Cr3B7O13Cl (F-43c): theory against experiment

Volume
- calculated, r²SCAN+U: 9.26 Å³/atom
- experiment: 9.30 Å³/atom (diffraction)